Computed values

* rhombohedral K2Lu2MnO5 (R3m, No. 160): r2SCAN meta-GGA calculated band gap 1.39 eV
* CsPbCl3 (I4/mcm): r2SCAN+rVV10 energy of formation -1.82 eV per atom
* monoclinic BiMoI4Br2 (C2, No. 5): r2SCAN+rVV10 largest atomic moment 2.16 μB, magnetisation 0.00 T, lead of parallel spins over the best other order -7 meV per magnetic atom
* chalcopyrite MgSiP2 (I-42d): an optimally tuned hybrid calculated band gap 2.19 eV [observed: band gap = 2.34 eV (chalcopyrite, UV-vis-NIR transmittance)]
* Sr2CoSi2O7 (P-421m): r2SCAN meta-GGA volume 13.8 Å³ per atom
* cubic K2CaNiF6 (Fm-3m, No. 225): HSE06 hybrid DFT calculated least direct gap 6.73 eV
* triclinic KCu2F4 (P-1, No. 2): r2SCAN+rVV10 energy of formation -1.95 eV per atom
* Ni2MnS2 (P-3m1): r2SCAN meta-GGA energy of formation -0.49 eV per atom
* orthorhombic RbMn4AsS3 (Amm2, No. 38): HSE06 hybrid DFT calculated band gap 2.21 eV
* tetragonal LiNi2FeO4 (P4122, No. 91): r2SCAN+U largest atomic moment 3.96 μB, magnetisation 0.80 T, lead of parallel spins over the best other order -92 meV per magnetic atom
* cubic Ca2AuAs (Fm-3m, No. 225): r2SCAN meta-GGA energy of formation -1.09 eV per atom
* orthorhombic Li3SbS4 (Pmn21, No. 31): DFT (PBEsol) volume 21.5 Å³ per atom
* cubic LaMn3Ti4O12 (Im-3, No. 204): r2SCAN meta-GGA (remark: the magnetic order is undecided) magnetisation 0.27 T, size of the spin polarisation at Fermi level 3 %, lead of parallel spins over the best other order -5 meV per magnetic atom
* monoclinic Sc2BrCl2 (C2/m, No. 12): r2SCAN+rVV10 energy of formation -1.92 eV per atom
* monoclinic Cu(IO3)2 (P21, No. 4): r2SCAN+rVV10 density 5.43 g/cm³, energy above competing phases -48 meV/atom, cohesive energy 3.13 eV/atom [observed: density = 5.275 g/cm³ (α, monoclinic)]
* Mn3Co7Ni2Ge4 (R-3m): r2SCAN meta-GGA net moment 1.27 μB per atom